Calculated properties

formula  space group  system  functional  mean atomic volume [A^3/atom]  experimental value
MoIrCu2Al2  Fmm2, #42  -  PET-OMat-S (machine-learned potential)  14.1  -
B1 CdTe  -  -1.5% biaxial strain in the (111) plane  HSE  27.6  unstrained CdTe (F-43m): volume 34.01 Å³/atom (diffraction)
W2Si  P-31m, #162  +2% biaxial strain in the (0001) plane  r²SCAN  18.0  -
ordered Hf0.5Zr0.5Mo2O8  C2, #5  at 5 GPa  r²SCAN  12.4  -
Sc4In3N7  I4/mmm, #139  I4/mmm order with 38% unlike pairs  r²SCAN  12.0  -
C5H16N2O10P2  P-1, #2  at 0.5 GPa  rVV10  8.5  C5H16N2O10P2 (P-1) at ambient pressure: volume 8.76 Å³/atom (193 K, diffraction)
MoPtAu  Cmmm, #65  -  LDA  15.3  -
Cs2SnBrCl3I2  Cm, #8  -  HSE  39.8  -
bromoform (CHBr3)  P63, #173  at 4 GPa  rVV10  19.4  -
RhPt8  I4/mmm  -0.75% uniaxial strain along [001]  MACE-MPA-0 (machine-learned potential)  15.5  -
CrAu2  Pnma, #62  at 6 GPa  PET-OMat-S (machine-learned potential)  16.4  -
W3Ni4  I4/mmm, #139  -  r²SCAN  12.8  -
FePd2Ni  I4/mmm, #139  -  r²SCAN  13.3  -
Ag2TeCl6  R-3, #148  +0.5% biaxial strain in the (11-20) plane  r2SCAN+D3(BJ)  25.1  -
TiTaNiSi3  Amm2, #38  -  MACE-MPA-0 (machine-learned potential)  14.3  -
HfNbPtS6  P3m1, #156  -3% biaxial strain in the (0001) plane  r2SCAN+D3(BJ)  19.4  -
Pd5In2  Cccm  -  PET-OMat-S (machine-learned potential)  17.2  -
PbCd2STe2  Imm2, #44  +1% biaxial strain in the (001) plane  GGA-PBEsol  34.4  -
Pd4AuIn  C2/m, #12  -0.8% biaxial strain in the (001) plane  r²SCAN  16.0  -
Hf3Pd2Ni2P4  Pm, #6  -  MACE-MPA-0 (machine-learned potential)  15.6  -
ordered CdSn0.5Si0.5AsSb  P1, #1  -  r²SCAN  29.3  -
AgIn3As2Te2  P-4m2, #115  -  PET-MAD-S 1.6 (machine-learned potential)  31.1  -
Fe4Co2PtNi3  Amm2  at 9 GPa  PET-OMat-S (machine-learned potential)  10.6  -
SrAuAs  P-6m2, #187  -  HSE03+SOC  25.0  -
CdZn4S2Te3  Cm  -  HSE  26.2  -
Cu2CdSnS4  Aem2, #39  -  SevenNet-l3i5 (machine-learned potential)  22.0  -
Mg4Cd2STe5  P3m1  -  LDA  24.8  -
Cu8AgAu  P2/m, #10  -  SevenNet-0 (machine-learned potential)  13.3  -
TaWHf2C4  C2/m, #12  -  GGA-PBEsol  11.3  -
Ti2Se  P63/mmc, #194  -  optB88-vdW  17.8  Ti2Se (Pnnm): volume 16.46 Å³/atom (diffraction)
MgPd5Hg2  I4/mmm, #139  -  r²SCAN  16.4  -
K2NiF4-type Sr2SnO4  I4/mmm, #139  at 1.5 GPa  r²SCAN  14.8  -